Computed values

[MACE-MPA-0 (machine-learned potential)] SmNiFeIn2 [I-4m2] (remark: doubtful: it relaxed to a cell whose proportions differ from the given one's by over 8%; without LO-TO splitting): maximum zone-center phonon frequency (no LO-TO splitting) = 201 cm-1
[PBE+D3(BJ)] ordered W0.5Mo0.5S2 [No. 187] (remark: without LO-TO splitting): maximum zone-center phonon frequency (no LO-TO splitting) = 467 cm-1
[PET-OMat-S (machine-learned potential)] YSc2N3 [P-3m1] (remark: without LO-TO splitting): maximum zone-center phonon frequency (no LO-TO splitting) = 606 cm-1
[GGA-PBE] β-Si3N4 [No. 176], starting from the P63/m structure (remark: without LO-TO splitting): maximum zone-center phonon frequency (no LO-TO splitting) = 1029 cm-1; vs experimental value: highest zone-centre phonon 1045 cm⁻¹ (beta, ceramic, 300 K, micro-Raman)